hafnium nitride (P6_3/mmc, #194), -1.2% uniaxial strain along [0001] / PBEsol / average lateral strain 0.233 %
Pb2TiMnO6 (P4/mmm, #123) / WC / mean atomic volume 11.7 Å^3/atom
NiAl2 (I4/mmm, #139) / PBEsol / theoretical density 4.732 g cm⁻³ / mean nearest-neighbour (NN) spacing 2.529 Å / a-axis length 3.147 Å / unit cell dimension c 7.982 Å / mean Al-site bond distance (CN = 12) 2.704 Å
wurtzite zinc oxide (P6_3mc, #186), -3% biaxial strain in the (0001) plane / PET-MAD-S 1.6 (machine-learned potential) / mean atomic volume 11.4 Å^3/atom [experiment: unstrained ZnO (P63mc): volume 11.80 Å³/atom (diffraction)]
TiSSe, two-dimensional (2D) nanosheet, +1.2% biaxial strain in its plane / LDA / E_vac − EF 5.64 eV
AuCu3-type YIn3 (Pm-3m) / PBE+SOC (remark: doubtful) / mean Fermi velocity ⟨vF⟩ 6.271 10⁵ m/s
HfZrMoN3 (I4mm) / PBEsol / theoretical density 10.19 g cm⁻³ / mean nearest-neighbour (NN) spacing 2.172 Å / a-axis length 3.143 Å / unit cell dimension c 13.45 Å / mean Zr-site bond distance (CN = 6) 2.247 Å
SnSiO4 (P321) / LDA / mean atomic volume 19.2 Å^3/atom
HfTi5N6 (P-1, #2) / PBE (remark: doubtful: it relaxed to a cell whose proportions differ from the given one's by over 8%) / min. optical phonon freq. at Γ (imag. as negative) 139.1 cm-1
LaB12Pb (P4/mmm, #123), -2% biaxial strain in the (001) plane / PET-MAD-S 1.6 (machine-learned potential) / mean atomic volume 10.1 Å^3/atom
LaAu (Cmcm), +1% biaxial strain in the (001) plane / r²SCAN / calculated band gap 0.00 eV
SiGeO4 (P1, #1), P1 order with 50% unlike pairs / SevenNet-l3i5+D3(BJ) (machine-learned potential) / energy relative to the P21 ordering -14.20 meV atom⁻¹
strontium hafnate (P4mm, #99), at 10 GPa / HSEsol / calculated direct gap Eg,dir 5.602 eV [experiment: SrHfO3 (Pnma): band gap 6.1 eV (film, spectroscopic ellipsometry)]
TaNbC (P3m1, #156), -3% uniaxial strain along [0001] / PBE / average lateral strain 0.718 %
titanium dioxide (Pnma, #62), +1.5% shear strain between [100] and [010] / HSE03 / calculated band gap 4.53 eV [experiment: unstrained TiO2 (phase not stated): band gap 3.0 eV (298 K)]
Cd7Ge (P4/mmm) / r²SCAN / a-axis length 4.403 Å / unit cell dimension c 8.899 Å / theoretical density 8.274 g cm⁻³ / mean nearest-neighbour (NN) spacing 3.113 Å